DFT results

With PET-OMAD-S (machine-learned potential), we obtain for LaNbO4 (space group P-4m2) a lowest q = 0 optical phonon frequency ν_opt (minus sign if imaginary) of -178.0 1/cm.
Experiment gives HfSi (Pnma) a volume of 16.97 Å³/atom (diffraction). Calculations on HfSi (space group No. 65) with DFT (PBEsol) yield a mean atomic volume of 17.1 Å³/atom.
Calculations on Ge2Sc2Te5 (space group P-3m1) with DFT-LDA (remark: doubtful: it includes the strain energy of another functional's geometry) yield an enthalpy of formation of -0.66 eV atom⁻¹.
With DFT-LDA, we obtain for TiMo7 (space group No. 12) a mean atomic volume of 15.0 Å³/atom.
Calculations on AlB5N3As3 (space group No. 5) with PET-OMat-S+D3(BJ) (machine-learned potential) (remark: without LO-TO splitting) yield a highest Γ-point phonon frequency of 1268 1/cm.
Calculations on ordered WS0.25Se1.75 (space group No. 156) with GLLB-SC yield a directionally averaged hole effective mass (harmonic mean) of 1.125 mₑ.
Calculations on YIn4N5 (space group No. 87) ((001)-plane biaxial strain: +1.5%) with r2SCAN meta-GGA yield a directionally averaged hole effective mass (harmonic mean) of 0.559 mₑ, a ΔE vs. the undeformed cell of 5.241 meV/atom and a mean in-plane normal stress in the tension-positive convention of 4.351 GPa.
With DFT (PBE), we obtain for NbTi3O8 (space group No. 12) a max. atomic spin moment ms of 0.098 μB.